Computed values

Within PBEsol, AgAlS2 in Pna21 is found to have a volume of 20.7 Å³/atom. When AgAlS2 (P3m1) is measured, the volume is 18.14 Å³/atom (diffraction).

NiPtCu12 in P-1 was studied in HSE06, where its volume equals 12.1 Å³/atom.

Cu12Al3Ge in Im-3m was studied in PBEsol, where its volume equals 12.0 Å³/atom.

Within PET-OMAD-S+D3(BJ) (machine-learned potential), HfTiPt2Se8 in C2 is found to have a volume of 20.2 Å³/atom.

CsTaAsPO8 in Cm was studied in r2SCAN, where its volume equals 17.3 Å³/atom.

Ba2In2O5 in C2/m was studied in HSE06, where its volume equals 17.2 Å³/atom. As measured, Ba2In2O5 (Ima2) has a volume of 16.97 Å³/atom (diffraction).

Within r2SCAN, Cs3AgF4 in Immm is found to have a volume of 24.3 Å³/atom.

LiZrCu3Au in R3m was studied in PBEsol, where its volume equals 14.8 Å³/atom.

NaBa2O6At in Fm-3m was studied in HSE06, where its volume equals 15.3 Å³/atom.

In2Ga2Se3Te in Pm was studied in vdW-DF2, where its volume equals 32.8 Å³/atom.

Within PBEsol, Mn2CrGeN in I4/mcm (remark: doubtful) is found to have a volume of 10.5 Å³/atom.

Within PBEsol, Sr8N4O in F-43m is found to have a volume of 24.4 Å³/atom.